Simulation summary

Q: What does HSE give for a Sb_As center in CuCo2As2O8 (P-1) (1 in 8) (remark: doubtful)?
A: The calculated maximum gap around the Fermi energy is 2.666 eV.

Q: What does HSE give for a Se_i⁰ center in MnSe2O5 (C2/c) (32-atom cell)?
A: The calculated maximum gap around the Fermi energy is 2.873 eV, the calculated HOMO-LUMO gap is 2.873 eV, the net spin magnetisation per cell is 20 μ_B and the largest local magnetic moment (spin contribution) is 4.468 μ_B.

Task: estimate the r2SCANh result for LiLa2FeO6 (R-3) (remark: not the ground state).
Answer: calculated maximum gap around the Fermi energy 2.275 eV, calculated HOMO-LUMO gap 2.275 eV and largest local magnetic moment (spin contribution) 2.611 μ_B

Task: estimate the HSEsol result for a V_S⁰ center (site 3 of 6) in Mg3Cd5S6Se2 (Cm) (32-atom cell).
Answer: calculated maximum gap around the Fermi energy 2.251 eV and calculated HOMO-LUMO gap 2.251 eV

Q: What does DD-r2SCANH give for a S_Se⁰ center in CdZn5S5Se (R3) (48-atom cell)?
A: The calculated maximum gap around the Fermi energy is 3.508 eV and the calculated HOMO-LUMO gap is 3.508 eV.

Task: estimate the HSE result for CdSbO3 (R3).
Answer: calculated maximum gap around the Fermi energy 2.229 eV and calculated HOMO-LUMO gap 2.229 eV

Q: What does r2SCAN+rVV10 give for a Pt_Li center (site 3 of 3) in beta-Li3TaO4 (1 in 12)?
A: The calculated maximum gap around the Fermi energy is 0.954 eV and the calculated HOMO-LUMO gap is 0.954 eV.
When undoped Li3TaO4 (C2/c) is measured, the smallest direct gap is 4.85 eV (diffuse reflectance).

Q: What does HSE12 give for a Sb_Ca center in RbCaH2F (P4/mmm) (1 in 6) (remark: doubtful)?
A: The calculated maximum gap around the Fermi energy is 1.619 eV.

Task: estimate the mTASK result for a P_S⁰ center (site 1 of 3) in γ-Li3PS4 (32-atom cell) (remark: doubtful).
Answer: calculated maximum gap around the Fermi energy 1.907 eV

Q: What does r2SCAN-L give for a Rh_Ca center in cotunnite-type CaF2 (1 in 8) (remark: doubtful)?
A: The calculated maximum gap around the Fermi energy is 2.739 eV.
As measured, undoped CaF2 (Fm-3m) has a band gap of 12.2 eV.

Task: estimate the GGA-PBEsol result for a Li_Cd center (site 5 of 5) in Cd5Zn2Se3Te4 (P1) (1 in 10).
Answer: calculated maximum gap around the Fermi energy 0.688 eV and calculated HOMO-LUMO gap 0.000 eV

Q: What does HSE give for a neutral Al vacancy (site 2 of 2) in Ga4Al2N3P3 (P2) (24-atom cell)?
A: The calculated maximum gap around the Fermi energy is 0.582 eV and the calculated HOMO-LUMO gap is 0.000 eV.